HSE06+BSE gives CdSnTeO6 (P312) a 589 nm refractive index with excitonic contributions included of 2.053. HSE06+BSE predicts that SnH4 (C2/c) (at 2 GPa) has a 589 nm refractive index with excitonic contributions included of 2.090. G0W0+BSE predicts that Sn3GeO8 (P-4m2) (+1% biaxial strain in the (110) plane) has a 589 nm refractive index with excitonic contributions included of 1.981. G0W0+BSE gives GeSi₅N₈ (No. 216) (at 4 GPa) a 589 nm refractive index with excitonic contributions included of 2.268. HSE06+BSE gives Ba3SrHf4O12 (Amm2) (+2.4% biaxial strain in the (001) plane) a 589 nm refractive index with excitonic contributions included of 2.165. HSE06+BSE gives SrClBr (R-3m) (+1% biaxial strain in the (11-20) plane, other dimensions held) a 589 nm refractive index with excitonic contributions included of 1.906. HSE06+BSE predicts that YCd₂SbO₆ (No. 146) has a 589 nm refractive index with excitonic contributions included of 2.128. HSE06+BSE predicts that GaBN₂ (No. 26) has a 589 nm refractive index with excitonic contributions included of 2.284. HSE06+BSE gives GaAl₂N₃ (No. 164) (at 12 GPa) a 589 nm refractive index with excitonic contributions included of 2.397. When GaAl2N3 (alloy, P63mc) is measured, the refractive index is 2.211 (film, along c, prism coupling at 632.8 nm). HSE06+BSE predicts that CsNaH₂I₄ (No. 97) has a 589 nm refractive index with excitonic contributions included of 2.244. HSE06+BSE predicts that RbMgAuS₂ (No. 67) has a 589 nm refractive index with excitonic contributions included of 2.409. HSE06+BSE predicts that NaGaS₂ (No. 122) has a 589 nm refractive index with excitonic contributions included of 2.376. HSE06+BSE predicts that spinel magnesium gallium oxide (No. 227) has a 589 nm refractive index with excitonic contributions included of 1.950. As measured, it has a refractive index of 2 (spinel, single crystal, at 300 nm, ellipsometry). HSE06+BSE gives Sr₂ScSbO₆ (No. 87) a 589 nm refractive index with excitonic contributions included of 2.070. HSE06+BSE predicts that AlN (aluminium nitride) (No. 225) (-1% biaxial strain in the (111) plane) has a 589 nm refractive index with excitonic contributions included of 2.362. As measured, unstrained AlN (wurtzite, P63mc) has a refractive index of 2.2 (300 K). G0W0+BSE gives MgZnGeSe₄ (No. 82) a 589 nm refractive index with excitonic contributions included of 2.732. HSE06+BSE predicts that zinc-blende aluminium phosphide (+1% uniaxial strain along [110]) has a 589 nm refractive index with excitonic contributions included of 3.105. Experiment gives unstrained AlP (zincblende, F-43m) a refractive index of 3 (300 K). G0W0+BSE gives InCdGaF6 (P312) (+1.2% biaxial strain in the (0001) plane) a 589 nm refractive index with excitonic contributions included of 1.617. HSE06+BSE predicts that CaMg₂H₆ (No. 123) (on the lattice of SrMg2H6) has a 589 nm refractive index with excitonic contributions included of 2.112. HSE06+BSE predicts that YSc₂AlN₄ (No. 6) has a 589 nm refractive index with excitonic contributions included of 2.658. HSE06+BSE gives AlBN₂ (No. 160) a 589 nm refractive index with excitonic contributions included of 2.280. HSE06+BSE gives zinc metagermanate ilmenite (+2.4% biaxial strain in the (0001) plane, other dimensions held) a 589 nm refractive index with excitonic contributions included of 2.047. HSE06+BSE predicts that wurtzite beryllium telluride (+1.2% biaxial strain in the (0001) plane) has a 589 nm refractive index with excitonic contributions included of 2.956. Experimentally, unstrained BeTe (F-43m) has a refractive index of 2.65 (at 589 nm). HSE06+BSE gives Zn₂Sc₃InO₈ (No. 166) a 589 nm refractive index with excitonic contributions included of 2.059.